Calculated properties

formula & space group & system & method & average volume per atom [Å³/atom] & experiment \\
\hline
GaRe$_5$ & Cmmm & under biaxial strain of -3% in the (100) plane & PBEsol & 14.1 & - \\
HfTeH$_2$ & R$\bar{3}$m & - & r²SCAN+D3(BJ) & 14.5 & - \\
TaNbCo2Ge2 & P-4m2 & - & PBEsol & 15.0 & - \\
AuBa$_2$As & Fm$\bar{3}$m & - & PET-OMat-S (machine-learned potential) & 32.8 & - \\
Hg$_2$OTe & Cm & - & MACE-MPA-0 (machine-learned potential) & 25.8 & - \\
Ga$_2$AgS$_3$I & Cm & - & r²SCAN+SOC & 24.7 & - \\
PdGeS$_4$ & C2/m & - & rVV10 & 19.8 & - \\
KCsSb$_2$O$_4$ & C2 & - & r2SCAN & 22.7 & - \\
GeNH6F & R3m & - & HSE06+D3 & 10.4 & - \\
Zn$_2$Ba$_3$Sb$_4$ & C2/m & - & HISS & 33.5 & - \\
α-Sn & Fd-3m & +0.5% biaxial strain in the (110) plane & HSE06 & 35.5 & unstrained Sn (Fd-3m): volume = 34.19 Å³/atom (diffraction) \\
Zn$_2$NH & R$\bar{3}$m & - & LDA & 9.5 & - \\
SnZnO2 & P63mc & - & r²SCAN+rVV10 & 15.1 & - \\
ZnPd$_3$In$_2$ & P4/mmm & - & PBEsol & 16.0 & - \\
Hf3InN & Pm-3m & - & PET-OMat-S (machine-learned potential) & 17.8 & - \\
IrPS & P2$_1$3 & +3.6% uniaxial deformation along [001] & r2SCAN & 15.6 & - \\
ThLi$_2$Rb$_2$O$_4$ & C2/m & under biaxial strain of +1.5% in the (010) plane & MACE-MPA-0 (machine-learned potential) & 17.2 & - \\
LaAuSe2 & Pnnm & -3% biaxial strain in the (010) plane & r2SCAN & 28.1 & - \\
Y3NiAg2 & P4/mmm & - & MACE-MPA-0 (machine-learned potential) & 22.8 & - \\
GeAs$_2$Te$_4$ & R$\bar{3}$m & - & rVV10 & 29.2 & - \\
Pt$_5$S$_3$Se$_5$Te$_2$ & P3m1 & under biaxial strain of -1% in the (0001) plane & r²SCAN+D3(BJ) & 21.1 & - \\
Sn$_3$Pb$_3$Se$_2$Te$_4$ & C2/m & - & PBEsol & 30.6 & - \\
In$_3$Ni$_2$ & P$\bar{3}$m1 & under biaxial strain of +1% in the (11$\bar{2}$0) plane & PET-OMAD-S (machine-learned potential) & 17.6 & unstrained In3Ni2 (P-3m1): volume = 17.65 Å³/atom (diffraction) \\
W$_2$TaN$_3$ & Cm & - & r²SCAN+D3(BJ) & 10.3 & - \\
rock-salt PbSe & Fm-3m & +1% biaxial strain in the (110) plane & rVV10 & 30.8 & unstrained PbSe (Fm-3m): volume = 28.71 Å³/atom (diffraction) \\
InSc$_3$N$_4$ & Cmmm & under biaxial strain of +4.5% in the (001) plane & PBEsol & 12.3 & - \\
Cs2NbF4 & I4/mmm & - & HSE06 & 21.2 & - \\
SnAl$_2$I$_6$ & R3 & - & rVV10 & 40.5 & - \\
PdKRb$_2$F$_6$ & I4/m & - & HSE06 & 18.4 & - \\
Ba2SrIn4O9 & R32 & - & r2SCAN & 15.2 & - \\
Ca3InO & Pm-3m & - & PBEsol & 22.3 & - \\
BiGa$_2$As & R3m & - & LDA & 26.3 & - \\